## LaCoGe$_3$ (space group #107)
vdW-DF-cx results
longitudinal sound speed: 4.95 km s⁻¹
transverse sound velocity: 2.81 km s⁻¹
θ$_D$: 353 K

## α-Sm
LAK results
longitudinal sound speed: 3.13 km s⁻¹
transverse sound velocity: 1.83 km s⁻¹
θ$_D$: 180 K
expt.: longitudinal speed of sound 2.89 km/s, transverse speed of sound 1.64 km/s, Debye temperature 147 K (calorimetric)

## karelianite (V$_2$O$_3$)
r2SCAN+rVV10 results
longitudinal sound speed: 8.11 km s⁻¹
transverse sound velocity: 4.27 km s⁻¹
θ$_D$: 661 K
expt.: longitudinal speed of sound 7.517 km/s (α-Al2O3 type (trigonal), single crystal, 273 K, Hill average, ultrasonic pulse), transverse speed of sound 4.058 km/s (α-Al2O3 type (trigonal), single crystal, 273 K, Hill average, ultrasonic pulse), Debye temperature 580 K

## YAG (Y3Al5O12) (space group Ia-3d)
r2SCAN+D3 results
longitudinal sound speed: 8.66 km s⁻¹
transverse sound velocity: 5.00 km s⁻¹
θ$_D$: 750 K
expt.: longitudinal speed of sound 8.6 km/s (garnet, single crystal), transverse speed of sound 4.95 km/s (Voigt-Reuss-Hill average of measured elastic constants), Debye temperature 747 K (garnet, from elastic constants)

## pyrite-type NiSe$_2$
PBE+U results
longitudinal sound speed: 4.32 km s⁻¹
transverse sound velocity: 2.51 km s⁻¹
θ$_D$: 307 K
expt.: Debye temperature 297 K (calorimetric, near 0 K, from T^3 law)

## rhombohedral Bi (space group R-3m)
DFT-r2SCAN results
longitudinal sound speed: 2.27 km s⁻¹
transverse sound velocity: 1.24 km s⁻¹
θ$_D$: 116 K
expt.: longitudinal speed of sound 2.18 km/s (bulk (plate) velocity), transverse speed of sound 1.1 km/s (polycrystal, 293 K), Debye temperature 119 K (low-temperature value)

## CaMgSi (space group #62)
RPBE results
longitudinal sound speed: 6.74 km s⁻¹
transverse sound velocity: 4.20 km s⁻¹
θ$_D$: 479 K

## Gd$_3$Ga$_5$O$_{12}$ garnet
rev-vdW-DF2 results
longitudinal sound speed: 6.16 km s⁻¹
transverse sound velocity: 3.37 km s⁻¹
θ$_D$: 488 K
expt.: longitudinal speed of sound 6.393 km/s (garnet, single crystal, 298 K, Hill average of single-crystal constants, adiabatic, ultrasonic pulse), transverse speed of sound 3.528 km/s (garnet, single crystal, 293 K, Hill average of single-crystal constants, adiabatic, ultrasonic pulse), Debye temperature 520 K

## rock-salt NaCl (space group Fm-3m)
BLYP results
longitudinal sound speed: 4.43 km s⁻¹
transverse sound velocity: 2.57 km s⁻¹
θ$_D$: 295 K
expt.: longitudinal speed of sound 4.5 km/s (halite), transverse speed of sound 2.611 km/s (rock salt, 298 K, Hill average of measured single-crystal constants, ultrasonic pulse), Debye temperature 281 K (representative value)

## L12 ZrRh$_3$
vdW-DF-cx results
longitudinal sound speed: 6.02 km s⁻¹
transverse sound velocity: 3.35 km s⁻¹
θ$_D$: 448 K
expt.: Debye temperature 436 K (calorimetric)

## rock-salt KCl (space group Fm-3m)
vdW-DF3-opt2 results
longitudinal sound speed: 4.13 km s⁻¹
transverse sound velocity: 2.30 km s⁻¹
θ$_D$: 234 K
expt.: longitudinal speed of sound 3.929 km/s (rock salt, single crystal, 298 K, Hill average of single-crystal elastic constants, ultrasonic pulse), transverse speed of sound 2.18 km/s (sylvite), Debye temperature 230 K (low-temperature value)

## hcp Co
vdW-DF2 results
longitudinal sound speed: 5.83 km s⁻¹
transverse sound velocity: 3.12 km s⁻¹
θ$_D$: 456 K
expt.: longitudinal speed of sound 5798 m/s (hcp, polycrystal), transverse speed of sound 3000 m/s, Debye temperature 385 K (moderate-temperature value)

## A15 Nb$_3$Ge
optB88-vdW results
longitudinal sound speed: 5.43 km s⁻¹
transverse sound velocity: 2.56 km s⁻¹
θ$_D$: 332 K
expt.: longitudinal speed of sound 5.78 km/s (300 K), transverse speed of sound 2.9 km/s (300 K), Debye temperature 304 K (A15, calorimetric, low-temperature specific heat)

## rhombohedral Sb (space group R-3m)
rVV10 results
longitudinal sound speed: 3.26 km s⁻¹
transverse sound velocity: 1.92 km s⁻¹
θ$_D$: 188 K
expt.: longitudinal speed of sound 3.4 km/s (solid, probably near melting point), transverse speed of sound 1800 m/s (295 K), Debye temperature 211 K (rhombohedral)

## YTe$_3$ (space group #63)
BEEF-vdW results
longitudinal sound speed: 2.86 km s⁻¹
transverse sound velocity: 1.60 km s⁻¹
θ$_D$: 149 K
expt.: Debye temperature 183.8 K (single crystal, calorimetric, relaxation calorimetry)

## Nb3Au (space group Pm-3n)
BLYP results
longitudinal sound speed: 4.61 km s⁻¹
transverse sound velocity: 2.08 km s⁻¹
θ$_D$: 252 K
expt.: Debye temperature 253 K (by calorimetry)